Calculated properties

Formula  Space group  Case  Method  Remark  Result  experiment
ordered YSc0.5In0.5N2  Pmmm, #47  -  SCAN+rVV10  -  direction-averaged hole mass mh (harmonic mean) 0.440 m_0  -
Sr2ScAg3  P4/mmm, #123  -  PET-OMat-S (machine-learned potential)  -  GH 16.72 GPa; Young's modulus (Voigt–Reuss–Hill average) 43.97 GPa; second-order elastic constant C11 56.73 GPa; second-order elastic constant C12 31.56 GPa; second-order elastic constant C13 29.06 GPa; second-order elastic constant C33 64.20 GPa  -
CoSn2I6  C2/m, #12  in the unit cell of CoPb2I6  M08-SO  -  maximum atom-resolved spin moment 2.674 μ_B  -
Zr3AlCN  P-3m1, #164  -  PBEsol  -  average volume per atom 15.1 Å3/atom  -
As2SSe2  R-3m, #166  -  MACE-MPA-0+D3(BJ) (machine-learned potential)  -  average volume per atom 22.2 Å3/atom  -
Pt5Cu  Cmmm  -  r2SCAN  -  DOS within ~0.2 eV of EF 0.940 states/eV per atom  -
K2TlCl3  Immm, #71  ε_biax = +1.5% in the (100) plane, all other strains zero  LDA  -  ΔE vs. the undeformed cell 2.390 meV/atom; average in-plane stress (tensile positive) 0.848 GPa  -
MgInBr2Cl  P4/mmm  +3% uniaxial strain along [110]  r2SCAN  -  ΔE vs. the undeformed cell 2.970 meV/atom; σ (uniaxial, tension positive) 1.129 GPa  -
AlVO4  P2/c  -  PBEsol  -  static dielectric constant ε0 33.3  -
stannite Cu2HgGeS4  -  -  PBE0  -  average volume per atom 20.1 Å3/atom  volume = 19.84 Å³/atom (diffraction)
Ti3Ir2NiGa3  P-62m, #189  -  optPBE-vdW  -  formation energy -0.73 eV atom⁻¹  -
Mn3ZnC  Pm-3m  -  HISS  -  calculated energy gap 0.00 eV  -
Sr4As2HBr  R-3m  -  PBEsol  -  average volume per atom 29.0 Å3/atom  -
HgSc4As4Se  R3m, #160  uniaxial strain ε = -1.5% along [11-20]  HSE06  -  calculated energy gap 2.05 eV  -
LiBaAs  P-6m2, #187  -  SCAN  -  average volume per atom 27.3 Å3/atom  -
AlGa5Te6  Cm, #8  -  r2SCAN+rVV10  -  calculated energy gap 1.25 eV  -
NiAs-type AlAs  P63/mmc, #194  -  r2SCAN  -  DOS within ~0.2 eV of EF 0.155 states/eV per atom; average vF 7.129 10⁵ m/s; intraband plasma frequency ωp (isotropic average) 3.632 eV; ab-plane unscreened plasma frequency 3.326 eV; Drude plasma frequency for light polarized along c 4.178 eV; direction-averaged resistivity scaling figure of merit (ρ0λ) 33.34 10⁻¹⁶ Ω m²  -
L12 TaAl3  -  -  vdW-DF3-opt2  -  average volume per atom 15.9 Å3/atom  TaAl3 (I4/mmm): volume = 15.75 Å³/atom (293 K, diffraction)
NiAu4In  P4/mmm, #123  in the unit cell of NiAu4Ag  HSE06  -  DOS within ~0.2 eV of EF 0.324 states/eV per atom  -
Pd2Au7  P-31m, #162  -  r2SCAN  -  DOS within ~0.4 eV of EF 0.350 states/eV per atom  -
B4PAsSb2  Pmm2, #25  -  PET-MAD-S 1.6 (machine-learned potential)  -  average volume per atom 15.2 Å3/atom  -
Hf2RuPd  P4/mmm  -  PBEsol  -  lowest optical phonon frequency at Γ (imaginary shown as negative) 86.03 cm⁻¹  -
CaOs2As2  I4/mmm, #139  -  LDA  -  DOS within ~0.2 eV of EF 0.332 states/eV per atom  -
Ta3VW4  P4/mmm, #123  -  PET-OMAD-S (machine-learned potential)  -  lowest optical phonon frequency at Γ (imaginary shown as negative) 46.62 cm⁻¹  -
CsRhTe2  R-3m, #166  -  TM  -  formation energy -0.64 eV atom⁻¹  -
Rh3Pt  Pm-3m  -  rev-vdW-DF2  -  DOS within ~0.2 eV of EF 1.626 states/eV per atom; average vF 4.041 10⁵ m/s; energy relative to the I4/mmm phase 3.45 meV/atom  -
Zr3RuCd2  P4/mmm, #123  -  r2SCAN  -  formation energy -0.29 eV atom⁻¹  -
Sr4ZnCdAs4  Cm  -  PET-OMat-S (machine-learned potential)  -  GH 23.63 GPa; Young's modulus (Voigt–Reuss–Hill average) 59.25 GPa; VRH Poisson's ratio 0.254; polycrystalline longitudinal sound velocity 3.866 km/s; polycrystalline shear wave velocity 2.221 km/s; Debye temperature from elastic constants 239.9 K  -
ordered Zn0.25Cd0.5Hg0.25S  P-42m, #111  -  PBEsol  -  lowest optical phonon frequency at Γ (imaginary shown as negative) 37.62 cm⁻¹  -
Ti2Mo2Rh  I4/mmm, #139  -  PET-OMat-S (machine-learned potential)  -  GH 84.51 GPa; Young's modulus (Voigt–Reuss–Hill average) 221.2 GPa; second-order elastic constant C11 313.9 GPa; second-order elastic constant C12 146.2 GPa; second-order elastic constant C13 120.6 GPa; second-order elastic constant C33 331.2 GPa  -
Sr2GaAl7  P-4m2  -  PBEsol  -  a-axis length 4.419 Å; length of lattice vector c 11.08 Å; D_calc 3.329 g cm⁻³; average nearest-neighbor distance 2.775 Å  -
ZrSn2S4Se2  Cm, #8  -  PET-OMat-S+D3(BJ) (machine-learned potential)  without LO-TO splitting  top zone-centre optical mode 319 cm⁻¹  -